First-principles data

| Formula | Symmetry | Case | experiment | Functional | Remark | Result |
|---|---|---|---|---|---|---|
| ordered In₀.₆Ga₀.₄P₀.₄As₀.₆ | R3m | (112̄0) surface plane, 4.1 Å film | - | DFT (PBEsol) | - | valence band maximum below the vacuum level 5.29 eV |
| Ba₂Sn | Pnma | - | - | MACE-MPA-0 (machine-learned potential) | - | atomic volume 43.4 Å³/atom |
| orthorhombic tridymite (silicon dioxide) | C222₁ | (110) surface plane, 4.4 Å film | SiO2 (amorphous, fused silica): mean surface energy = 0.3 J/m² (approximate, solid-vapour) | DFT (PBE) | doubtful: it includes the strain energy of another functional's geometry | surface energy γ 0.54 J/m^2 |
| MgCdZnO₃ | P2₁/m | (100) surface plane, 5.5 Å film | - | BLYP | - | electron work function 3.60 eV |
| Si₂GeO₆ | C2 | - | - | r2SCAN meta-GGA | - | atomic volume 12.9 Å³/atom |
| In2GaAlO6 | P-6m2 | Cd substituting for In, 1 in 6 | - | DFT (PBE) | - | calculated largest gap near EF 1.921 eV; calculated ε(lowest unoccupied) − ε(highest occupied) 0.000 eV |
| ordered InSe₀.₅S₀.₅ | P3̄m1 | freestanding sheet, 4 layers | - | DFT (PBE) | - | CBM depth below vacuum 4.78 eV |
| Ge₃C | P6̄m2 | - | - | DFT (PBEsol) | - | a-axis lattice constant 3.600 Å; c-axis length 12.38 Å; mass density 5.495 g/cm³; avg. NN distance rNN 2.115 Å; minimum interatomic distance 1.588 Å |
| MoZn₇ | Fm3̄m | neutral C at an interstitial site, 32-atom cell, Mo-rich | - | optB86b-vdW | doubtful: it includes the strain energy of another functional's geometry | defect formation energy 1.94 eV |
| NiAl₄ | C2/m | neutral Al-on-Ni antisite defect, 30-atom cell | - | DFT (PBEsol) | - | D(E) averaged from about 0.4 eV below to about 0.4 eV above EF 0.394 states/eV per atom |
| ordered Sn₀.₅Ge₀.₅S | Pmc2₁ | freestanding sheet, 2 layers | - | HSE06@PBE | doubtful | valence band maximum below the vacuum level 4.70 eV |
| TiSi₃O₈ | Cmmm | neutral O monovacancy (site 2 of 3), 24-atom cell | - | PBE0 | doubtful | calculated largest gap near EF 2.786 eV |
| ordered Cd₀.₈Zn₀.₂Se₀.₆S₀.₄ | Cm | - | - | PET-OMAD-S (machine-learned potential) | - | ΔHf -0.61 eV atom⁻¹ |
| Sn3Si3N8 | Pm | - | - | r2SCAN+D3(BJ) | - | calculated largest gap near EF 1.915 eV; calculated ε(lowest unoccupied) − ε(highest occupied) 1.915 eV |
| delta-GaSe | P63mc | sheet, 2 layers | GaSe (P63mc): band gap = 2.3 eV (film, 3 layers, 77 K, scanning tunnelling spectroscopy) | PBE0@PBE | - | calculated minimum direct energy gap 2.921 eV |
| L12 PdAu3 | Pm-3m | - | - | EAM (force field) | - | polycrystalline shear modulus in the Voigt-Reuss-Hill approximation 33.55 GPa; Young's modulus E in the Hill approximation 94.55 GPa; enthalpy of mixing ΔH_mix with respect to pure Fm3̄m gold and Fm3̄m palladium -28.46 meV/atom |